First-principles data

[r2SCAN+rVV10] La3Mg2P2Se2 (space group R-3m, no. 166): ratio of the two largest principal plasma energies (smaller/larger) = 1, solar absorptivity of a planar surface = 54 %, daylight transmittance at a film thickness of 200 nm = 3 %, localized surface plasmon resonance quality factor −ε_1/ε_2 at 555 nm = 0.00, reflectance at 555 nm = 17 %, variation of reflectance R with polarisation at 555 nm = 2 points
[HSE06] Zn4SeS3 (space group I-42m): calculated energy gap = 3.1 eV
[r2SCAN] GaLi2Mg (space group P-43m, no. 215): spectral width of the transparent region above the lowest plasmon frequency = 0.00 eV, width of the spectral range with hyperbolic behavior = 0.00 eV, chroma in the L*a*b* color space = 26, L* value = 73, a* value = -14, CIELAB yellow-blue coordinate b* = -22
[Boltzmann equation in PET-MAD, on a structure that the potential relaxed and DFT didn't] HfSiO4 (hafnium orthosilicate) (space group I41/amd, no. 141), temperature: 300: mean LTC at 300 K (phonon Boltzmann equation, machine-learned force field) = 21.33 W/(m K), lattice contribution to the thermal conductivity at 300 K, maximum over all directions (Boltzmann transport, machine-learnt potential) = 26.62 W/(m K), MLIP-BTE phonon thermal conductivity at 300 K, minimised over all directions = 18.69 W/(m K), anisotropy factor κ_lat(max)/κ_lat(min) at T = 300 K from the BTE with MLIP force constants = 1.42, average isotopically pure lattice thermal conductivity at 300 K (BTE, machine-learning potential) = 21.50 W/(m K), MLIP-BTE average phonon linewidth normalized by frequency at 300 K = 0.95 % [experiment: thermal conductivity = 11 W/(m K) (polycrystal, 295 K)]
[r2SCAN] N4Sc3Ti (space group Cmmm, no. 65): line resistivity at 8 nm linewidth and 300 K (square cross-section, r2SCAN with any spin-orbit coupling correction) = 26.7 μΩ-cm, r2SCAN Drude scattering time τ of electrons at 300 K, including any SOC correction = 14.9 fs, ρ_ph(77 K) from Ziman's formula (r2SCAN, with any SOC correction) = 0.73 μΩ-cm, r2SCAN plasma energy including any spin-orbit correction = 4.69 eV, (1/ρ)(dρ/dT) of the phonon-limited resistivity at 300 K in r2SCAN with any SOC correction = 0.494 % per K, resistivity anisotropy ρ_max/ρ_min (r2SCAN, with any spin-orbit correction) = 1.18
[HSE06] KSbSn (space group R3m, no. 160): calculated minimum direct band gap = 0.83 eV, calculated density = 4.18 g cm⁻³, formation energy with respect to competing phases = -40 meV atom⁻¹
[HSE06] beta-vanadium(V) oxide (space group P21/m, no. 11): calculated minimum direct band gap = 3.21 eV [experiment: V2O5 (Pmmn): smallest direct gap = 2.3 eV (powder, diffuse reflectance)]
[HSE06] ordered Ga0.25Al0.75N (space group R3m, no. 160), temperature: 300, grain: 20: BTE-predicted c-direction phonon thermal conductivity κ_ph at 300 K in HSE06 = 75.22 W/(m K)
[HSE06] ordered SnSe0.8S0.2 (space group R3m, no. 160): calculated minimum direct band gap = 0.25 eV
[Boltzmann equation in r2SCAN] 6H-SiC (space group P63mc): max/min LTC anisotropy at 300 K (DFT-r2SCAN + BTE) = 1.57, r2SCAN BTE phonon thermal conductivity κ_ph in the direction of poorest heat conduction at 300 K = 267.52 W/(m K), mean relative phonon linewidth at 300 K (r2SCAN) = 0.1 %, BTE-calculated mean phonon thermal conductivity κ_ph at 300 K using the r²SCAN functional = 369.78 W/(m K) [experiment: thermal conductivity = 4.9 W/(cm K), or 490 W/(m K) (6H, 298 K)]
[PBEsol] Au3Ga3Zn (space group R3m, no. 160): volume per atom = 18 Å³ per atom
[r2SCAN] Ga2O7Pt2 (space group C2/m, no. 12): bulk modulus = 120 GPa
[r2SCAN] Fe11Co5 (space group P4/mmm): calculated density = 8.25 g cm⁻³, formation energy with respect to competing phases = 4 meV atom⁻¹, cohesive energy = 4.84 eV atom⁻¹, D(E_F) = 0.39 per eV per atom
[HSEsol] AlN (aluminum nitride) (space group P6cc, no. 184): calculated energy gap = 4.6 eV [experiment: AlN (wurtzite, P63mc): band gap = 6.2 eV (298 K)]
[r2SCAN] Ag2LiSb (space group I4/mmm, no. 139): net magnetization = 0.0 μB/atom
[Boltzmann equation in r2SCAN] Cs4P2Zn (space group R-3m, no. 166), temperature: 300: κ_l,avg at T = 300 K (r²SCAN) = 0.59 W/(m K), r2SCAN BTE phonon thermal conductivity κ_ph in the direction of poorest heat conduction at 300 K = 0.53 W/(m K), max/min LTC anisotropy at 300 K (DFT-r2SCAN + BTE) = 1.18, average frequency-normalised phonon linewidth at 300 K (Boltzmann transport, r2SCAN) = 5.51 %, off-diagonal fraction κ_OD/κ_L at 300 K (BTE, r2SCAN) = 12.91 %
[Meep, on r2SCAN+U with the gap of HSE06] NiPd3O6 (space group Pbam): wire-grid polarisation extinction ratio for 365 nm light = 33.7 dB, wire-grid polarizer transmittance at 365 nm = 64 %
[Slack's formula on r2SCAN's elastic constants] GaGeLiP2S2Zn (space group P-4, no. 81): lattice thermal conductivity at 300 K from the Slack model = 2.8 W/(m K)
[r2SCAN+rVV10] O6ScSr2V (space group Fm-3m, no. 225): calculated density = 5.03 g cm⁻³, formation energy with respect to competing phases = 52 meV atom⁻¹, cohesive energy = 6.31 eV atom⁻¹
[r2SCAN] B2N8Ti9 (space group R-3m, no. 166): modulus of rigidity = 206 GPa, E-modulus = 499 GPa
[r2SCAN] Hf2Co2SnBi (space group P-4m2): site magnetic moment (max.) = 0.52 Bohr magnetons, J_s = 0.00 T, abs((N_↑ − N_↓)/(N_↑ + N_↓)) at E_F = 0.00 %, ferromagnetic stabilization energy relative to the lowest competing magnetic order = -5 meV per magnetic atom
[r2SCAN] Hg3Th (space group P63/mmc, no. 194): logarithmic average phonon frequency ω_log in r2SCAN = 6.2 meV, r2SCAN London penetration depth λ_L in the clean limit = 59 nm, r2SCAN superconducting coherence length in the clean limit = 1366 nm, twice the first moment of the Eliashberg function α²F(ω) = 28 meV²
[Boltzmann equation in the hybrid HSE06] O4PtV (space group Cmmm, no. 65), temperature: 300: avg. phonon linewidth/frequency (300 K, BTE, HSE06) = 1.01 %, coherence (tunnelling) conductivity normalised to total κ_L at 300 K (HSE06 + BTE) = 0.61 %
[r2SCAN] UTaC2 (space group R-3m): heat of formation = -0.6 eV atom⁻¹